{"compound": "Sc3CuO6", "space_group": "P-1", "system": "+1.5% biaxial strain in the (010) plane", "method": "MACE-MPA-0 (machine-learned potential)", "cell volume per atom [Å³ per atom]": 11.5}
{"compound": "magnesium metavanadate", "space_group": "C2/m", "method": "MACE-MPA-0 (machine-learned potential)", "cell volume per atom [Å³ per atom]": 14.3, "expt.": "volume 11.28 Å³/atom (diffraction)"}
{"compound": "TaNO", "space_group": "C2/m", "system": "+2.4% biaxial strain in the (100) plane", "method": "PBEsol", "cell volume per atom [Å³ per atom]": 13.7, "expt.": "unstrained TaNO (C2/m): volume 13.51 Å³/atom (diffraction)"}
{"compound": "CdAg5", "space_group": "P4/mmm", "method": "LDA", "cell volume per atom [Å³ per atom]": 16.6}
{"compound": "FePt2In", "space_group": "P4/mmm", "method": "r²SCAN", "remark": "not the ground state", "cell volume per atom [Å³ per atom]": 15.7}
{"compound": "beta-nickel monoaluminide", "method": "CHGNet 0.3.0 (machine-learned potential)", "cell volume per atom [Å³ per atom]": 12.0, "expt.": "volume 11.96 Å³/atom (diffraction)"}
{"compound": "NbRuSi", "space_group": "P4/nmm", "method": "PBEsol", "cell volume per atom [Å³ per atom]": 15.0}
{"compound": "Al5As2Sb3", "space_group": "I-4m2", "system": "+1% biaxial strain in the (001) plane", "method": "PET-OMAD-S+D3(BJ) (machine-learned potential)", "cell volume per atom [Å³ per atom]": 25.9}
{"compound": "BaMo2O4", "space_group": "Cmcm", "method": "PET-OMat-S (machine-learned potential)", "remark": "doubtful: it relaxed to a cell whose proportions differ from the given one's by over 8%", "cell volume per atom [Å³ per atom]": 14.4}
{"compound": "Ge2Si", "space_group": "I4/mcm", "method": "r²SCAN", "cell volume per atom [Å³ per atom]": 17.7}
{"compound": "HfPdCoSi2", "space_group": "I-4m2", "method": "r²SCAN", "cell volume per atom [Å³ per atom]": 14.3}
{"compound": "Ga2AlSbAs2", "space_group": "C222", "method": "r²SCAN", "cell volume per atom [Å³ per atom]": 20.3}
{"compound": "Pd2Si3", "space_group": "P6_3/mmc", "system": "+1.2% uniaxial strain along [0001]", "method": "r²SCAN+rVV10", "cell volume per atom [Å³ per atom]": 15.7}
{"compound": "InGa2Al2Sb5", "space_group": "I-4m2", "method": "PBEsol0", "cell volume per atom [Å³ per atom]": 29.4}
{"compound": "Ca2Ga2In", "space_group": "Immm", "method": "HSE06", "cell volume per atom [Å³ per atom]": 25.4}
{"compound": "Cd2HgBe2Te5", "space_group": "R3m", "method": "HSE06", "cell volume per atom [Å³ per atom]": 29.9}
{"compound": "CaAg2Sn3", "space_group": "P6/mmm", "method": "MACE-MPA-0 (machine-learned potential)", "cell volume per atom [Å³ per atom]": 26.5}
{"compound": "CdInPSe", "space_group": "R3m", "method": "rev-vdW-DF2", "cell volume per atom [Å³ per atom]": 28.0}
{"compound": "ScPt2Pb", "space_group": "Fm-3m", "method": "LDA", "cell volume per atom [Å³ per atom]": 18.0}
{"compound": "In2Al2SbAs3", "space_group": "P-4m2", "method": "LAK", "cell volume per atom [Å³ per atom]": 28.2}
{"compound": "Ta3Nb5Au2", "space_group": "Amm2", "method": "BEEF-vdW", "cell volume per atom [Å³ per atom]": 18.2}
{"compound": "Sc3InGaN5", "space_group": "Imm2", "method": "r²SCAN", "cell volume per atom [Å³ per atom]": 11.3}
{"compound": "ScMo2B4", "space_group": "Immm", "method": "optB88-vdW", "cell volume per atom [Å³ per atom]": 10.1}
{"compound": "L10 CoPt", "method": "MACE-MPA-0 (machine-learned potential)", "cell volume per atom [Å³ per atom]": 13.5, "expt.": "volume 13.34 Å³/atom (diffraction)"}
{"compound": "thortveitite-type indium disilicate", "method": "PBEsol", "cell volume per atom [Å³ per atom]": 12.0, "expt.": "volume 11.89 Å³/atom (300 K, diffraction)"}
{"compound": "CoRh3O8", "space_group": "R-3m", "method": "HSE06+D3(BJ)", "remark": "doubtful", "cell volume per atom [Å³ per atom]": 10.9}
{"compound": "RbAsH2", "space_group": "Imm2", "method": "LDA", "cell volume per atom [Å³ per atom]": 21.4}
{"compound": "NbAu4", "space_group": "I4/m", "system": "-0.8% uniaxial strain along [001]", "method": "HSEsol", "cell volume per atom [Å³ per atom]": 16.8}
{"compound": "Na2H2S", "space_group": "C2/c", "method": "PET-MAD-S 1.6 (machine-learned potential)", "cell volume per atom [Å³ per atom]": 14.5}
{"compound": "In2AlGaN3Sb", "space_group": "Pm", "method": "HSE06", "cell volume per atom [Å³ per atom]": 16.8}
{"compound": "SnC6Si", "space_group": "P3m1", "method": "PBEsol", "cell volume per atom [Å³ per atom]": 9.2}
{"compound": "rock salt titanium carbide", "space_group": "Fm-3m", "system": "+2% uniaxial strain along [111]", "method": "PET-MAD-S 1.6 (machine-learned potential)", "cell volume per atom [Å³ per atom]": 10.4, "expt.": "unstrained TiC (Fm-3m): volume 10.13 Å³/atom (diffraction)"}